First-principles data

| Compound | Symmetry | Case | observed | Functional | Remark | Result |
|---|---|---|---|---|---|---|
| 1T-TiS₂ | - | - | formation enthalpy = -1.475 eV/atom (powder, combustion calorimetry) | r2SCAN+rVV10 | - | E_form -1.52 eV/atom |
| HfSnO4 | Cmmm | - | - | HSE06, on the structure from r2SCAN | - | optical dielectric constant ε_∞ calculated with HSE06 3.96 |
| AgIn₂AsTe₂ | #119 | - | - | Boltzmann equation in r2SCAN | - | ratio of coherence conductivity κ_c to total lattice thermal conductivity κ_L at room temperature (BTE with the r2SCAN functional) 2.95 %; mode-averaged phonon linewidth normalized by frequency at room temperature with the r2SCAN meta-GGA 3.2 % |
| In₂Te₂S | #9 | wavelength: 405, thickness: 500, diameter: 20, bias: 1.2, gap: HSE06, bands: semilocal | - | a photodiode's simulation (drift-diffusion, with HSE06's gap and AMSET on r2SCAN's bands) | - | photodiode 3 dB bandwidth 30.51 GHz; quantum efficiency at a wavelength of 405 nm 100 %; product of 3 dB bandwidth and QE 30.51 GHz; saturation current density J_sat 4391.9 A/cm² |
| BaOsSi | #129 | wavelength: 633, thickness: 10 | - | PBEsol, for the best-conducting or the mean polarisation | above a zero of ε1 at 0.43 eV that is too damped to count | energy of the first plasmon for the polarisation of highest conductivity or averaged over polarisations 12.12 eV |
| ZrTa3C4 | I4/mmm | - | - | DFT (r2SCAN) | - | shear modulus 222 GPa; modulus of elasticity 538 GPa |
| Ti₃N₂ | #71 | - | - | DFT (r2SCAN) | - | cell volume per atom 11.3 Å³/atom |
| SrAg₂In₅ | #71 | - | - | DFT (r2SCAN) | - | cell volume per atom 25.1 Å³/atom |
| PbBAsO₅ | #144 | temperature: 300, mass of: Pb, mass: 75.0 | - | Boltzmann equation in r2SCAN, with Pb's mass set to 75 | - | orientation-averaged phonon thermal conductivity at room temperature from the Boltzmann transport equation using r²SCAN and a modified mass for one element 1.27 W/(m·K); phonon thermal conductivity κ_ph in the highest-κ direction at room temperature, from the Boltzmann equation with r2SCAN and a modified mass for one element 2.28 W/(m·K); κ_lat along the lowest-conductivity axis (T = 300 K, BTE, r²SCAN, mass of one atomic species changed) 0.77 W/(m·K); κ_L,max/κ_L,min at room temperature (r²SCAN, BTE, mass of one element modified) 2.98; isotopically pure average lattice thermal conductivity at room temperature (r2SCAN, BTE, one element's mass changed) 1.29 W/(m·K); mean fractional linewidth ⟨Γ/ω⟩ at room temperature from the phonon BTE (r2SCAN, one element assigned a different mass) 6.31 % |
| SrPrCoO4 | I4mm | - | - | Boltzmann equation in r2SCAN+U | - | relative contribution of phonon coherences to the lattice thermal conductivity at room temperature (BTE, r2SCAN+U) 3.89 %; r2SCAN+U Boltzmann-transport phonon thermal conductivity anisotropy factor (highest/lowest direction) at room temperature 1.09; r2SCAN+U BTE phonon thermal conductivity κ_ph in the direction of poorest heat conduction at room temperature 7.44 W/(m·K); average frequency-normalised phonon broadening at room temperature from r2SCAN+U Boltzmann transport calculations 2.14 %; average lattice thermal conductivity at room temperature (r2SCAN+U) 7.90 W/(m·K) |
| hexagonal Ge2Sb2Te5 | P-3m1 | - | formation enthalpy = -96.16 kJ/mol (layered tetradymite-like, 298 K, silver-saturated, extrapolated from 455-505 K, EMF of galvanic cells) | HSE06+D3 | - | E_form -0.09 eV/atom |
| InGaS₃ | #169 | - | - | r2SCANh, of the electrons alone, at long wavelengths | - | birefringence magnitude 0.039; optical refractive index 2.281 |
| MgZn₄Se₅ | #156 | - | - | DFT (r2SCAN) | - | E_form -0.96 eV/atom |
| CuZnAlTe₃ | #8 | temperature: 300 | - | Boltzmann equation in PET-MAD, on a structure that the potential relaxed and DFT didn't | - | isotropic average of the lattice thermal conductivity κ_l at room temperature from MLP-based BTE calculations 10.51 W/(m·K); κ_L along the highest-κ_L direction (BTE, MLIP, 300 K) 11.00 W/(m·K); lattice contribution to the thermal conductivity at room temperature, minimized over direction (Boltzmann equation, ML interatomic potential) 10.13 W/(m·K); ratio of maximum to minimum directional lattice thermal conductivity at room temperature from the Boltzmann transport equation with a machine learning interatomic potential 1.09; average isotopically pure lattice thermal conductivity at room temperature (BTE, machine-learning potential) 10.77 W/(m·K); average phonon linewidth-to-frequency ratio at room temperature from the Boltzmann transport equation with a machine-learned interatomic potential 1.12 % |
| BaNd₂NiO₅ | #71 | - | - | Boltzmann equation in r2SCAN+U | without scattering by spins | r2SCAN+U Boltzmann-transport phonon thermal conductivity anisotropy factor (highest/lowest direction) at room temperature 2.15; r2SCAN+U BTE phonon thermal conductivity κ_ph in the direction of poorest heat conduction at room temperature 1.41 W/(m·K); r2SCAN+U BTE lattice thermal conductivity κ_lat at room temperature, averaged over x, y and z 2.08 W/(m·K); r2SCAN+U direction-averaged lattice thermal conductivity κ_L for 50 nm grains at room temperature 1.8 W/(m·K) |
| Tl₂SnTeSe₄ | #140 | - | - | r2SCAN+rVV10 | - | E_form -0.37 eV/atom |
| ZrSnO₄ | #13 | temperature: 900, bands: hse06, carriers: electrons, doping: 19 | - | strained cells' stresses (r2SCAN) | - | longitudinal modulus used as AMSET input 288 GPa |
| Fe₃Pt₁₃ | #38 | - | - | DFT (r2SCAN) | - | net magnetic moment μ 0.95 μB/atom |
| Cu₇Ag₃ | #123 | - | - | r2SCAN+rVV10, from the optical spectrum | - | plasma frequency ω_p of the free electrons 8.69 eV |
| BaAgIn4 | Cmcm | element: In | - | r2SCAN, harmonic | - | r2SCAN-calculated lowest optical vibrational frequency at Γ (minus sign for imaginary modes) 34 cm-1; highest optical phonon frequency at the Gamma point calculated with r2SCAN without LO/TO splitting 156 cm-1; ω_min at cell-doubling q-points (r2SCAN, negative if imaginary) 7 cm-1; wavenumber of the largest imaginary mode at the r²SCAN level (written as negative, 0 if absent) 0 cm-1; highest frequency in the r²SCAN phonon dispersion 158 cm-1; mean phonon wavenumber at the r²SCAN level 83 cm-1 |
| RbCuBr₂ | #15 | - | - | r2SCAN+rVV10 | - | shear modulus 6 GPa; modulus of elasticity 15 GPa |
| Ca₂Rh₃Ge | #166 | - | - | DFT (r2SCAN) | - | computed band gap 0.00 eV |
| Cd₃BeTe₄ | #121 | - | - | r2SCAN+rVV10 | - | net magnetic moment μ 0.00 μB/atom |
| AgCdGaTe₃ | #9 | temperature: 600, bands: hse06, carriers: electrons, doping: 19 | - | strained cells' levels (r2SCAN, without spin-orbit coupling) | - | conduction-band deformation potential 5.9 eV |